Simulation summary

compound & space group & case & functional & remark & result & experiment \\
\hline
Sc$_{2}$C & P-3m1, No. 164 & Ti-for-Sc substitution, 1 in 18 & DFT (PBEsol) & - & N(E) within ~0.4 eV of E$_{F}$ 0.846 states/eV per atom & - \\
YInI6 & C2 & sheet, 2 layers & PET-OMAD-S+D3(BJ) (machine-learned potential) & - & energy of cleavage 0.35 J/m^2 & - \\
Mn$_{3}$PtS$_{8}$ & R-3m, No. 166 & neutral Pt on the S site (next to 3 Mn), 24-atom cell & rVV10 & - & avg. 1NN radial relaxation around the defect (+ outward, − inward) -0.015 Å; maximum change in position of a host atom 0.067 Å & - \\
ScI3 & R-3 & sheet, 4 layers & vdW-DF2 & - & valence band maximum below the vacuum level 6.51 eV & - \\
BaHOBr & Pnma, No. 62 & - & r2SCAN meta-GGA & - & lattice parameter a 7.606 Å; unit-cell parameter b 4.392 Å; unit cell dimension c 10.51 Å; mass per unit volume 4.433 g cm⁻³; mean distance to the closest neighbouring atom 1.867 Å; smallest interatomic separation 0.963 Å & a = 7.596, b = 4.388, c = 10.302 Å (295 K, neutron powder diffraction, on the paper's own axes) \\
Zr$_{2}$N$_{2}$O & Immm, No. 71 & under +3% of biaxial strain in the (100) plane (on the ordered crystal's own axes) & GW (G₀W₀@r2SCAN) & - & theoretical largest gap near E$_{F}$ 2.891 eV; theoretical E$_{gap}$ (HOMO-LUMO) 2.891 eV & - \\
TaMoS2Se2 & Pmc21 & sheet, 4 layers & rVV10 & doubtful & work function 5.84 eV & - \\
Ca$_{2}$Ti$_{3}$O$_{8}$ & C2/m, No. 12 & (110) surface plane, 5.2 Å film & HSE06 hybrid DFT & - & valence band maximum below the vacuum level 7.66 eV & - \\
YHf$_{2}$N$_{3}$ & P-3m1, No. 164 & (11-20) surface plane, 9.7 Å film & r2SCAN+SOC & - & γ$_{surf}$ 2.65 J/m^2 & - \\
BaYB$_{12}$ & P4/mmm, No. 123 & O-for-B substitution (site 1 of 3), 1 in 24 & r2SCAN meta-GGA & - & substitution energy E$_{sub}$ -0.45 eV & - \\
Ca$_{4}$Au$_{3}$Sb & I4/mmm, No. 139 & neutral Au monovacancy (14-fold site), 32-atom cell, from the pure elements & HSE06 hybrid DFT & doubtful: it includes the strain energy of another functional's geometry & defect formation energy 0.94 eV & - \\
stannite Cu2ZnSiTe4 & I-42m & Zr substituting for Zn, 1 in 5 & TASK & - & net spin magnetic moment per cell 2 μB; maximum spin magnetic moment on a single atom 0.949 μB & - \\
Li$_{2}$PtBr$_{6}$ & P-31m, No. 162 & two-dimensional crystal, 2 layers & HSE06+D3 & - & energy of cleavage 0.15 J/m^2 & - \\
MnZnF$_{4}$ & P2$_{1}$/c, No. 14 & (010) surface plane, 9.6 Å film & HSE06 hybrid DFT & not the ground state & maximum spin magnetic moment on a single atom 4.657 μB & - \\
ZrSnS$_{3}$Se & Imm2, No. 44 & Pb-for-Sn substitution, 1 in 4 & B1WC & doubtful & theoretical largest gap near E$_{F}$ 0.239 eV; theoretical E$_{gap}$ (HOMO-LUMO) 0.239 eV & - \\
V4CuAgGa2 & Pm & - & r2SCAN meta-GGA & - & cell volume per atom 14.0 A^3/atom & - \\